Calculated properties

[MS-B86bl] Nb6FeBi2 (space group P-62m, No. 189), -4.5% biaxial strain in the (11-20) plane: density of electronic states g(E) within roughly 0.2 eV on either side of the Fermi level = 0.776 states/eV per atom
[PET-OMat-S (machine-learned potential)] Tl4Se5Te (space group I4/m, No. 87), at 1 GPa: volume per atom = 28.0 A^3/atom
[PBEsol] RuNi3Al4 (space group P4/mmm, No. 123): ΔH_f = -0.69 eV/atom
[r²SCAN+D3(BJ)] POFCl2 (space group P21/c, No. 14): volume per atom = 20.6 A^3/atom
[PBEsol] Ag2ZnSiS2Te2 (space group Cm, No. 8) (remark: doubtful): hole effective mass (harmonic mean over directions) = 0.466 mₑ
[HSEsol] Mg3Se2Te (space group P3m1, No. 156): calculated energy gap = 2.37 eV
[r²SCAN+rVV10] Ge5SiC4 (space group R3m, No. 160): density of electronic states g(E) within roughly 0.2 eV on either side of the Fermi level = 0.277 states/eV per atom
[revM06] Bi2Se3 (space group P31c, No. 159): calculated minimum direct band gap = 2.530 eV; vs observed: Bi2Se3 (trigonal layered, R-3m): band gap 0.2 eV (optical measurement)
[PBEsol] Mn3Pt7 (space group C2/m), spins ferromagnetic: ΔH_f = -0.29 eV/atom
[B3LYP] Hf2Sn3S4Se6 (space group P3m1, No. 156), +0.75% biaxial strain in the (0001) plane: calculated minimum direct band gap = 2.193 eV
[r2SCAN] Ti5Pb (space group Cmmm), +1% biaxial strain in the (001) plane: volume per atom = 18.4 A^3/atom
[TASK] C2HgN2S2 (space group C2/m, No. 12): hole effective mass (harmonic mean over directions) = 1.365 mₑ
[PET-MAD-S 1.6 (machine-learned potential)] Sc3As2Se (space group P-3m1): ΔH_f = -1.71 eV/atom
[MACE-MPA-0 (machine-learned potential)] NbSe (space group Cmcm), on the lattice of VSe (remark: doubtful): stiffness matrix element C11 = 120.8 GPa, stiffness matrix element C12 = 199.3 GPa, stiffness matrix element C13 = 256.4 GPa, stiffness matrix element C33 = 312.0 GPa, stiffness matrix element C44 = 141.8 GPa
[PBEsol] BaGe4O9 (space group P321, No. 150), -1.6% biaxial strain in the (11-20) plane (remark: doubtful: the cell isn't fully relaxed): elastic strain energy = 3.424 meV/atom, direction-averaged in-plane stress σ_ip (positive for tension) = -2.490 GPa
[r²SCAN+rVV10] V2Ti3Hf2N7 (space group R3m, No. 160): density of electronic states g(E) within roughly 0.4 eV on either side of the Fermi level = 0.490 states/eV per atom
[HSE06] Sr2CrTaO6 (space group P4/mbm, No. 127) (remark: not the ground state): E_onset (α = 10 μm⁻¹) = 4.831 eV, reflectivity at 589 nm = 12.74 %, optical constant n at 589 nm = 2.110, imaginary part of the refractive index at 589 nm = 0.000, optical constant n at 193 nm = 2.642, imaginary part of the refractive index at 193 nm = 0.655
[r2SCAN] Cr2W5 (space group C2/m): volume per atom = 14.7 A^3/atom
[DD-r²SCANH] MnS6F2 (space group C2/m, No. 12), spins ferromagnetic: largest on-site spin moment = 4.621 μ_B
[HSE06] Mg3P2 (space group C2/m, No. 12): minimum first-shell distance around Mg = 2.455 Å, distance from magnesium to the furthest atom in its first coordination sphere = 3.061 Å
[PBEsol] PtPdSi2 (space group R3m): volume per atom = 14.3 A^3/atom
[HSE06] post-perovskite Al2O3, at 1.5 GPa: distance from aluminum to the furthest atom in its first coordination sphere = 2.032 Å, dilatation ΔV/V = -0.703 %
[PBEsol] Ni2AlIn (space group Pmma, No. 51): calculated energy gap = 0.00 eV
[PBEsol] NiCu5 (space group Cmmm, No. 65), at 5 GPa: K_0 = 203 GPa